With r²SCAN, we obtain for SrPtZn₄ in P6̄m2, #187 a maximum ρλ over the transport axes of 15.4 ×10⁻¹⁶ Ω m².

With r²SCAN, we obtain for Li₃ScSe₃ in R3̄, #148 a distance between the nearest lithium and selenium atoms of 2.50 Å and a distance between the nearest scandium and selenium atoms of 2.72 Å.

With r2SCAN+rVV10, we obtain for Cs₂GeP₂ in Ibam, #72 a Cs 5p electron count per atom (filled states) of 5.9, an occupied Cs 5p band center relative to the valence band maximum of -9.42 eV, a Ge 4s electron count per atom (filled states) of 1.3, an occupied Ge 4s band center relative to the valence band maximum of -9.35 eV, a Ge 4p electron count per atom (filled states) of 2.5 and a P 3p electron count per atom (filled states) of 4.1.

Calculations on C8H14CuO12 in P21 with r2SCAN+rVV10 yield a m_e* (DOS) of 18 mₑ, an effective density of states at the conduction band edge at 300 K of 2e+21 cm⁻³, a separation between the lowest conduction band and the next one of the same spin of 0.00 eV, an energy separation to the opposite-spin conduction band minimum of 2.76 eV, a valence band DOS mass of 16 mₑ and a hole effective density of states (Nv) at 300 K of 1.6e+21 cm⁻³.

Calculations on Fe₅SiB₂ in I4/mcm, #140 with r²SCAN yield a volume per atom of 9.9 Å³/atom.

Calculations on ZrTe5 in Cm with HSE06 yield a calculated direct band gap of 0.91 eV, a calculated energy gap including spin-orbit interaction of 0.30 eV and a calculated minimum vertical band gap in the presence of SOC of 0.52 eV. In experiments on ZrTe5 (Cmcm), the band gap is 0.04 eV (255 K, ARPES). In experiments on ZrTe5 (orthorhombic Cmcm), the band gap is 0.01 eV (single crystal, 2 K, magneto-optical transmission).

With r2SCAN+rVV10, we obtain for C14H12Cl2O2 in P-1 a C 2p electron count per atom (filled states) of 2.7, an occupied C 2p band center relative to the valence band maximum of -5.42 eV, a H 1s electron count per atom (filled states) of 0.7, an occupied H 1s band center relative to the valence band maximum of -5.95 eV, an O 2p electron count per atom (filled states) of 4.4 and an occupied O 2p band center relative to the valence band maximum of -4.34 eV.

Calculations on Fr₂HCl in R3̄m, #166 with r2SCAN+rVV10 shifted to the HSE06 gap yield a long-wavelength refractive index of 1.69, a high-frequency relative permittivity of 2.85, a refractive index at a wavelength of 589 nm of 1.73, a zero-frequency electronic birefringence Δn(0) of 0.004, an optical anisotropy Δn (589 nm) of 0.006 and a reciprocal dispersive power of 25.

With r²SCAN, we obtain for HfRhIrZn in F4̄3m, #216 a hafnium 5d density of states at the Fermi energy per eV per hafnium atom of 0.12, a rhodium 4d density of states at the Fermi energy per eV per rhodium atom of 0.13, an iridium 5d density of states at the Fermi energy per eV per iridium atom of 0.085 and a zinc 3d density of states at the Fermi energy per eV per zinc atom of 0.003.

Calculations on Y₃Zn₂In₄ in C2/m, #12 with r²SCAN yield a Bader partial charge averaged over Y sites of 1.50 e, a Bader partial charge averaged over Zn sites of -0.54 e and a Bader partial charge averaged over In sites of -0.85 e.

With r²SCAN, we obtain for NbMn₄Zn in F4̄3m, #216 a ħω_p of 2.40 eV, an RMS Fermi velocity of 2.42 ×10⁵ m/s and a product of electrical resistivity ρ and carrier mean free path λ of 21.8 ×10⁻¹⁶ Ω m².

Calculations on NaCuCrTe₃ in P2₁/m, #11 with r2SCAN+rVV10 yield a site-projected magnetic moment of Cu of -0.03 Bohr magnetons and a site-projected magnetic moment of Cr of 3.07 Bohr magnetons.

Calculations on Ti₂Te₃ in R3̄, #148 with r2SCAN+rVV10 yield a V_zz(Te) of 2.98 ×10²¹ V/m² and an EFG asymmetry (Te) of 0.62.

Calculations on Ca2BiAt in R-3m with r2SCAN+rVV10 yield a V_zz(Ca) of 1.53 ×10²¹ V/m², an EFG asymmetry (Ca) of 0.00, an absolute value of the nuclear quadrupole coupling constant of calcium of 1.51 MHz, a highest NQR transition frequency for Ca of 0.323 MHz, a V_zz(Bi) of 10.8 ×10²¹ V/m² and an EFG asymmetry (Bi) of 0.00.

Calculations on rubidium silver bismuth chloride in I4/m, #87 with r2SCAN+rVV10 yield a Bi 6p electron count per atom (filled states) of 1.9, a Cl 3p electron count per atom (filled states) of 5.6 and an occupied Cl 3p band center relative to the valence band maximum of -2.85 eV.

With HSE06, we obtain for Sr₃Se₂S in Immm, #71 a calculated energy gap of 3.13 eV.

Calculations on C₁₄H₁₄O₄ in P1̄, #2 with r2SCAN+rVV10 yield a formation energy of -0.24 eV per atom.

Calculations on FrRa₂Cr₂F₁₁ in I4/mmm, #139 with r2SCAN+U shifted to the HSE06 gap yield an ordinary-ray index of refraction at a wavelength of 589 nm of 1.53 and a refractive index n_c at 589 nm of 1.52.

With r²SCAN, we obtain for Ni₂NbSn in P6₃/mmc, #194 a CIELAB lightness L* of 79, an a* value of 1, a CIE b* of 0.00 and a C* of 2.

With r²SCAN, we obtain for ThSiH in Cmcm, #63 a DOS(E_F) (with SOC) of 0.41 per eV per atom.

With r²SCAN, we obtain for La2Rh3AuSb4 in P-4m2 an absorption cross section per unit volume of a small sphere in water from 400 to 700 nm of 17 μm²/μm³ and an absorption cross section per unit volume of a small sphere in water from 700 to 1350 nm of 7.9 μm²/μm³.

Calculations on Cs₂GaP₃O₁₀ in P2₁/c, #14 with HSE06 yield a calculated energy gap of 6.31 eV.

Calculations on Sr₃InP in C2/m, #12 with r2SCAN+rVV10 yield a strontium 4d density of states at the Fermi energy per eV per strontium atom of 0.26, an indium 5s density of states at the Fermi energy per eV per indium atom of 0.010, an indium 5p density of states at the Fermi energy per eV per indium atom of 0.68 and a phosphorus 3p density of states at the Fermi energy per eV per phosphorus atom of 0.062.

With r²SCAN, we obtain for EuGa₂Al₂ in I4/mmm, #139 an interband part of Im ε(ω) at a photon energy of 0.5 eV of 55, an interband part of Im ε(ω) at a photon energy of 0.75 eV of 37, an interband part of Im ε(ω) at a photon energy of 1 eV of 29, an interband part of Im ε(ω) at a photon energy of 1.25 eV of 25, an interband part of Im ε(ω) at a photon energy of 1.5 eV of 24 and an interband part of Im ε(ω) at a photon energy of 2 eV of 21.